First-principles data

CuAu-I GaAlAs2, +3% uniaxial strain along [100], other dimensions held / LDA / mean nearest-neighbour (NN) spacing 2.446 Å / shortest bond length from As to its first coordination sphere 2.445 Å / distance from As to its farthest first-shell neighbor 2.469 Å
MoSTe (P3m1), +1% biaxial strain in the (0001) plane / LDA / density of electronic states g(E) within roughly 0.4 eV on either side of the Fermi level 0.113 states/eV per atom
GeSi2N4 (P21/m), +1.6% biaxial strain in the (001) plane, other dimensions held / GFN1-xTB (tight binding) / me* 1.00 m0
Fe4Hf3Si6 (I4/mmm) / PBE / average volume per atom 14.5 Å³/atom
Ba2ZrPbO6 (Fm-3m) / r²SCAN / me* 0.37 m0
TaW3 (Pm-3n) / EAM (force field) / average volume per atom 16.7 Å³/atom
W3Mo5N8 (C2/m), -1% uniaxial strain along [001] / r²SCAN / lattice constant c 9.774 Å
Cr5Te8 (P-3m1) / PBEsol / calculated band gap 0.00 eV
HfZr3O8 (Pmm2), +6.75% shear strain between [100] and [010] / HSE06@PBE / calculated Eg (direct) 5.810 eV
Mo2SSe3, sheet, +1.6% biaxial strain in its plane / PBEsol (remark: doubtful) / conduction band minimum below the vacuum level 4.28 eV
LaBiAl2O6 (I-42m) / MACE-MPA-0 (machine-learned potential) / average volume per atom 11.2 Å³/atom
Zn2SSe (P3m1) / Stillinger-Weber (force field) / average volume per atom 21.3 Å³/atom
NiSi2 (Fm-3m) / PBEsol (remark: without LO-TO splitting) / ω_max(Γ) 331 cm-1
Mo4S5Te3 (Pm) / LDA (remark: doubtful: it includes the strain energy of another functional's geometry) / ΔHf -0.75 eV/atom
LaZrNO2 (Pmma) / r²SCAN / calculated Eg (direct) 1.741 eV; vs measured: LaZrNO2 (Pnma): band gap = 2.8 eV
HfZr2TiN4 (C2/m), +2% uniaxial strain along [001], other dimensions held / rev-vdW-DF2 / density of electronic states g(E) within roughly 0.2 eV on either side of the Fermi level 0.388 states/eV per atom